At the PBEsol level, monazite-type bismuth orthophosphate shows a calculated bandgap of 3.83 eV. Experimentally, it has an optical gap of 3.8 eV (from a Tauc plot for an indirect gap, at an unstated temperature, by diffuse reflectance, on a powder).

According to r2SCAN, LiGaSi2O6 clinopyroxene [C2/c] has a calculated bandgap of 5.39 eV.

According to HSE06, BaHf2SnO6 [R3m] has a calculated bandgap of 4.37 eV.

At the r²SCAN+rVV10 level, SrGe2S5 [Fd-3m] shows a calculated bandgap of 2.55 eV.

According to HSE06, Ca2AsI [R-3m] has a calculated bandgap of 2.18 eV.

According to G0W0 with spin-orbit coupling, NaScAs2O7 [C2] has a calculated bandgap of 6.99 eV.

At the r2SCAN level, LuAlF6 [P2_1/m] shows a calculated bandgap of 7.99 eV.

According to HSE06, BaHf(AsO4)2 [C2/m] has a calculated bandgap of 6.10 eV.

According to r2SCAN, FePSe [P21212] has a calculated bandgap of 0.75 eV.

According to r2SCAN, Bi4Ti3O12 [R3] has a calculated bandgap of 3.03 eV. In experiments on Bi4Ti3O12 (phase not stated), the band gap is 3.1 eV.

According to DD-RSH-CAM, Li3PO2S2 [P2_1/c] has a calculated bandgap of 6.20 eV.

According to G0W0 with spin-orbit coupling, BaCdOS [P6_3mc] has a calculated bandgap of 3.42 eV.

According to HSE06, L-antimony(III) oxide fluoride has a calculated bandgap of 4.18 eV.

At the G0W0 with spin-orbit coupling level, Ga7Si2P7 [Pmm2] shows a calculated bandgap of 2.02 eV.

At the HSE06 with spin-orbit coupling level, NaNbSe2 [P6_3/mmc] shows a calculated bandgap of 0.97 eV.

At the r2SCAN level, TiTa2B4 [Immm] shows a calculated bandgap of 0.00 eV.

At the r2SCAN level, titanium diphosphide [P4/nmm] shows a calculated bandgap of 0.00 eV.

At the HSE06 level, ScPSO7 [P1] shows a calculated bandgap of 6.67 eV.

At the HSE06 level, RbTlTi2O5 [Cm] shows a calculated bandgap of 3.82 eV.

At the HSE06 level, RaBaI2F2 [P4mm] shows a calculated bandgap of 5.15 eV.

According to HSE06, TlAlSe2 [I4/mcm] has a calculated bandgap of 0.98 eV.

According to HSE06, KNa(NO2)2 [Pmm2] has a calculated bandgap of 4.15 eV.

At the HSE06 level, RaAsS3 [C2/m] shows a calculated bandgap of 2.62 eV.

According to DD-r²SCANH, Li2ClF3 [C2/m] has a calculated bandgap of 5.95 eV.